Calculated properties

When Ge2Si (space group C2/m) (at 4 GPa) is calculated with PET-OMat-S (machine-learned potential) (remark: without LO-TO splitting), the top optical phonon is 480 cm⁻¹.

When Fe₁₁Ni (space group P6̄m2, no. 187) is calculated with GGA-PBEsol, the largest spin moment on one atom is 0.946 μB.

When rock-salt indium nitride ([001] axis strained uniaxially by -0.75%) is calculated with DFT-LDA (remark: without LO-TO splitting), the top optical phonon is 308 cm⁻¹. Experiment gives InN (F-43m) a highest zone-centre phonon of 457 cm⁻¹ (film, Raman scattering).

When alpha-zinc orthovanadate (ε_biax = +2.4% in the (100) plane) is calculated with GGA-PBE (remark: doubtful), the hole mass (harmonic mean over directions) is 1.563 m_e.